First-principles data

## Sc2MnNbO7 (space group Cm)
PBEsol results
volume per atom: 13.3 Å³/atom

## Cd2LaS3 (space group P-3m1, No. 164)
PBEsol results
volume per atom: 21.6 Å³/atom

## 2H-tungsten diselenide
r2SCAN+rVV10 results
volume per atom: 20.8 Å³/atom
measured: volume 20.15 Å³/atom (diffraction)

## TiPt2Ni (space group P4/mmm, No. 123)
HSE06 results
volume per atom: 13.8 Å³/atom